## K3B6O10Br (R3m, no. 160)
r2SCAN+D3 results
volume: 12.9 Å³/atom
measured: volume = 13.12 Å³/atom (296 K, diffraction)

## Ag5SbS4 (Cmc21)
DFT (r2SCAN) results
volume: 21.2 Å³/atom
measured: volume = 20.80 Å³/atom (diffraction)

## Nb (Im-3m)
DFT (r2SCAN) results
volume: 18.0 Å³/atom
measured: volume = 18.07 Å³/atom (diffraction)

## zircon-type HoPO4
revTPSS results
volume: 11.9 Å³/atom
measured: volume = 11.86 Å³/atom (diffraction)